First-principles data

## Hf₆Ge₂B [P6̄2m]
r2SCAN results
atomic volume: 18.2 Å3/atom

## LaGa2Al [C2/m]
r2SCAN results
atomic volume: 21.7 Å3/atom

## Ba₃Y₄Te₈ [C2/m]
r²SCAN+rVV10 results
atomic volume: 36.8 Å3/atom

## Mn7(PO4)6 [P-1]
r²SCAN+U results
atomic volume: 11.6 Å3/atom

## MgCr₂Te₄ [Fd3̄m]
r²SCAN+rVV10 results
atomic volume: 27.7 Å3/atom

## TaVB [Pnma]
r2SCAN results
atomic volume: 12.0 Å3/atom

## Cu₂V₂O₇ [C2/c]
r²SCAN+U results
atomic volume: 12.0 Å3/atom
measured: volume = 13.30 Å³/atom (diffraction)

## LaAu₂Sn₂ [I4/mmm]
r2SCAN results
atomic volume: 24.5 Å3/atom

## KAsIF₃ [P1̄]
r2SCAN results
atomic volume: 23.2 Å3/atom

## K₄In₃RuO₈ [R3̄m]
r2SCAN results
atomic volume: 14.1 Å3/atom

## CoRuIr₂O₈ [Cmmm]
r²SCAN+U results
atomic volume: 10.5 Å3/atom

## Sc₄Pt₂AgZn [R3̄m]
r2SCAN results
atomic volume: 18.3 Å3/atom